Q: What does PET-OMat-S (machine-learned potential) give for Ni3Ru [R-3m] (remark: without LO-TO splitting)?
A: The highest zone-center phonon is 282 cm⁻¹.

In experiments on WSSe (P3m1), the highest zone-centre phonon is 422 cm⁻¹ (film, 1 layer, 10 K, Raman).
Task: estimate the PBE+D3(BJ) result for hexagonal WSSe [P-6m2] (under 1.5 GPa) (remark: without LO-TO splitting).
Answer: highest zone-center phonon 432 cm⁻¹

Task: estimate the GGA-PBE result for trigonal PbGe2Se3 [P-3m1] (remark: without LO-TO splitting).
Answer: highest zone-center phonon 175 cm⁻¹

Task: estimate the PET-MAD-S 1.6 (machine-learned potential) result for TiZrN2 [P4/mmm] (at 2 GPa) (remark: without LO-TO splitting).
Answer: highest zone-center phonon 549 cm⁻¹

Q: What does MACE-MPA-0 (machine-learned potential) give for V13Co3 [P4/mmm] (remark: without LO-TO splitting)?
A: The highest zone-center phonon is 265 cm⁻¹.

Task: estimate the LDA result for wurtzite CdSe [P6_3mc] (remark: without LO-TO splitting).
Answer: highest zone-center phonon 195 cm⁻¹

Task: estimate the PET-OMAD-S (machine-learned potential) result for cubic Sc2PtLi [Fm-3m] (remark: without LO-TO splitting).
Answer: highest zone-center phonon 392 cm⁻¹

Task: estimate the GFN1-xTB (tight binding) result for orthorhombic Si2GeSn [Pmm2] ([100]–[001] shear strain: +1.5%) (remark: without LO-TO splitting).
Answer: highest zone-center phonon 458 cm⁻¹

Q: What does PET-OMat-S+D3(BJ) (machine-learned potential) give for monoclinic Bi2TiWO8 [C2] (remark: without LO-TO splitting)?
A: The highest zone-center phonon is 779 cm⁻¹.

Task: estimate the MACE-MPA-0 (machine-learned potential) result for trigonal TiMoCN [P3m1] (remark: without LO-TO splitting).
Answer: highest zone-center phonon 529 cm⁻¹

Q: What does r²SCAN give for hexagonal TiSiO4 [P-6m2] (remark: without LO-TO splitting)?
A: The highest zone-center phonon is 1207 cm⁻¹.

Task: estimate the GGA-PBEsol result for trigonal AgCuAl [P3m1] (remark: without LO-TO splitting).
Answer: highest zone-center phonon 295 cm⁻¹